With HSE, we obtain for rhombohedral indium vanadium oxide (In3VO7) (R3m) a theoretical direct gap E_g,dir of 4.376 eV. Calculations on cubic sodium lithium niobium oxide (NaLi3Nb4O12) (Im-3m) with LDA yield a theoretical direct gap E_g,dir of 1.563 eV. Calculations on monoclinic beryllium diphosphide (BeP2) (P21/c) (under an applied pressure of 5 GPa) with HSE yield a theoretical direct gap E_g,dir of 1.717 eV and a reciprocal of the direction-averaged inverse hole effective mass of 0.401 m₀. Calculations on trigonal cesium tellurite (Cs2TeO3) (P321) with r²SCAN yield a theoretical direct gap E_g,dir of 4.034 eV. Calculations on AgAlO2 (P63/mmc) (+2.4% shear strain between [11-20] and [1-100]) with rMGGAC yield a theoretical direct gap E_g,dir of 3.191 eV. Calculations on rhombohedral ordered Al0.5Ga1.5O3 (R3) (+3% (0001) biaxial strain) with GW (G0W0@PBE) yield a theoretical direct gap E_g,dir of 4.710 eV. In the lab, Al0.5Ga1.5O3 (alloy, monoclinic beta, C2/m) shows a band gap of 5.15 eV (film, XPS energy loss onset). With HSE, we obtain for cubic barium bismuth oxide (BaBi2O4) (Fd-3m) a theoretical direct gap E_g,dir of 2.296 eV. Calculations on trigonal As4GeS7 (P-3m1) with HSEsol yield a theoretical direct gap E_g,dir of 0.939 eV. Calculations on monoclinic C4H4FN3O (P21/c) with PBEsol+D3(BJ) yield a theoretical direct gap E_g,dir of 3.317 eV. With r2SCAN+D3(BJ), we obtain for monoclinic C20H28I2O4 (P21/c) a theoretical direct gap E_g,dir of 3.933 eV. With HSE, we obtain for triclinic Ag2BaSe3SnTe (P1) (-3% (001) biaxial strain) a theoretical direct gap E_g,dir of 1.140 eV, an optical transition energy (median) of 5.285 eV, an energy relative to the unstrained structure of 8.065 meV/atom and an avg. in-plane stress (+ = tension) of -1.426 GPa. With HSE, we obtain for tetragonal Cu2NaS4Sb (I-42m) (fixed AgCu2SbS4 cell) a theoretical direct gap E_g,dir of 1.344 eV.